Computed values

SG4 run on Ni3C (space group R-3c), +1% biaxial strain in the (10-10) plane finished: DOS within ~0.2 eV of E_F = 0.659 states/eV per atom, elastic strain energy = 1.573 meV/atom, average in-plane stress (tensile positive) = 2.687 GPa
hybrid DFT (HSE06) run on rutile tin dioxide (space group P4₂/mnm), ε_biax = +3.6% in the (110) plane, all other strains zero finished: theoretical E_g (direct) = 1.970 eV [experiment: unstrained SnO2 (rutile, P42/mnm): band gap 3.5 eV]
PET-OMAD-S (machine-learned potential) run on GaAlSb₂ (space group Pmm2) finished: Hill-averaged shear modulus G_H = 27.67 GPa, Hill-averaged Young's modulus = 69.65 GPa, Poisson's ratio ν_H in the Hill approximation = 0.259, H_V (empirical estimate) = 4.178 GPa, longitudinal sound speed in the polycrystalline material = 4.165 km/s, transverse wave speed c_T in a polycrystalline solid = 2.376 km/s [experiment: Al0.5Ga0.5Sb (alloy, F-43m): Knoop hardness 335 kgf/mm², or 3.29 GPa (polycrystal)]
AM05+SOC run on La₃YO (space group Pm3̄m), at a pressure of 0.5 GPa finished: theoretical band-gap energy = 0.00 eV
DFT (PBEsol) run on Mg2Cd3ZnSe6 (space group P-4m2) finished: Debye temperature from elastic constants = 208.5 K
TM run on AlGaS₅ (space group I4̄) finished: mean atomic volume = 19.8 Å3/atom
DFT (r2SCAN) run on LaIrZn (space group P-6m2), +2.4% uniaxial strain along [1-100] finished: mean transverse strain ε_trans = -1.148 %
hybrid DFT (HSE06) run on hexagonal diamond silicon (space group P6₃/mmc) finished: theoretical E_g (direct) = 1.681 eV [experiment: Si (phase not stated): smallest direct gap 3.4 eV (4 K)]
hybrid DFT (HSE06) run on Li2VI3F (space group Immm) finished: maximum local spin moment = 2.363 Bohr magnetons
DFT (PBEsol) run on ZnCdO₂ (space group P6̄m2) finished: DOS within ~0.4 eV of E_F = 0.142 states/eV per atom, largest normal-mode wavenumber at the simulation cell's Brillouin-zone center = 548.2 cm^-1
hybrid DFT (HSE06) run on CoMn (space group Pm3̄m) (remark: doubtful; without LO-TO splitting) finished: highest optical phonon frequency at Γ = 249 cm^-1
HISS run on HfGa₂ (space group P6/mmm) finished: mean atomic volume = 17.2 Å3/atom [experiment: HfGa2 (I41/amd): volume 17.36 Å³/atom (diffraction)]
HISS run on LaTiAu₂Ga (space group I4̄m2) finished: lowest zone-center optical phonon frequency (negative if imaginary) = 75.02 cm^-1
DFT (r2SCAN) run on MoSnPtS₆ (space group Cm) finished: DOS within ~0.2 eV of E_F = 0.293 states/eV per atom
DFT (LDA) run on aluminum monotelluride (space group Fm3̄m) finished: DOS within ~0.2 eV of E_F = 0.431 states/eV per atom, average v_F = 10.08 10⁵ m/s
hybrid DFT (HSE06) run on InGa₂P₃ (space group Cmc2₁) finished: theoretical band-gap energy = 2.02 eV